niobium dioxide (I41/amd, no. 141), -1% biaxial strain in the (001) plane
functional: PBE+D3(BJ)-ATM
volume: 11.6 Å³ per atom
measured: unstrained NbO2 (I41/a): volume = 11.59 Å³/atom (diffraction)